According to r²SCAN, tetragonal BiCuOS (bismuth copper oxysulfide) (P4/nmm) (remark: without LO-TO splitting) has an ω$_{max}$(Γ) of 444 cm⁻¹.

At the GGA-PBEsol level, triclinic In$_{2}$P$_{2}$S$_{2}$Te$_{5}$Se (P1) (remark: doubtful) shows a static dielectric constant κ of 19.5.

According to r²SCAN, L12 Ni$_{3}$Sn (+1.5% (001) biaxial strain) has a lowest optical phonon frequency at Γ (imaginary shown as negative) of 137.5 cm⁻¹.

At the WC level, tetragonal LaScP (lanthanum scandium phosphide) (I4/mmm) shows a density of states within about 0.2 eV of the Fermi energy of 1.357 states/eV per atom.

At the RPA@r2SCAN level, monoclinic ScInAlGaN$_{4}$ (Cm) (remark: doubtful: the cell and its end members may not have kept one structure) shows a mixing enthalpy with respect to Cm ScInAl$_{2}$N$_{4}$ and Cm ScInGa$_{2}$N$_{4}$ of 1.891 meV atom⁻¹.

At the optB86b-vdW level, triclinic Ra$_{3}$Sr$_{3}$Se$_{2}$O$_{4}$ (P$\bar{1}$) (same cell size and shape as Ra$_{3}$Sr$_{3}$S$_{2}$O$_{4}$) shows a calculated electronic band gap of 1.84 eV.

According to r²SCAN, ilmenite-type LiTaO3 (R-3) has a ΔE$_{f}$ of -2.89 eV/atom. In the lab, LiTaO3 (hexagonal, R3c) shows a formation enthalpy of -1419.2 kJ/mol (298 K).

At the GGA-PBEsol level, orthorhombic Ba$_{3}$Ti$_{2}$O$_{7}$ (barium titanium oxide) (Fmm2) (under 2.5 GPa) shows a static dielectric constant κ of 99.4.

At the r²SCAN level, cubic Zr-Mo-Pd compound Zr$_{2}$MoPd (Fm$\bar{3}$m) shows a ΔE$_{f}$ of -0.36 eV/atom.

At the r²SCAN level, OsB2 (P63/mmc) shows a ΔE$_{f}$ of -0.22 eV/atom.

At the DD-RSH-CAM level, tetragonal ZrPbO$_{4}$ (zirconium lead oxide) (I$\bar{4}$m2) shows a calculated electronic band gap of 3.55 eV.

At the LDA level, trigonal Ti$_{4}$MoS$_{5}$Se$_{5}$ (P3m1) shows a density of states within about 0.4 eV of the Fermi energy of 0.407 states/eV per atom.

At the HSE level, trigonal Ni-Zn compound NiZn$_{2}$ (P$\bar{3}$m1) shows a ΔE$_{f}$ of -0.05 eV/atom.

According to GGA-PBEsol, PdNiSi (P42/mmc) has a bulk resistivity × MFP, basal plane of 14.78 10⁻¹⁶ Ω m², a ρ$_{0}$ × λ (∥ c) of 6.636 10⁻¹⁶ Ω m², an isotropic Poisson ratio (VRH) of 0.359, a longitudinal acoustic velocity (polycrystalline average) of 5.748 km s⁻¹, a S-wave velocity of the polycrystalline material of 2.694 km s⁻¹ and a Debye temperature (elastic) of 377.6 K.

According to rVV10, AsSeI (P21/m) has a V/N of 31.1 Å^3/atom. Experiment gives AsSeI (P21/c) a volume of 30.09 Å³/atom (diffraction).

According to LDA+U, BTaO4 (F-43m) has a lowest optical phonon frequency at Γ (imaginary shown as negative) of 57.04 cm⁻¹.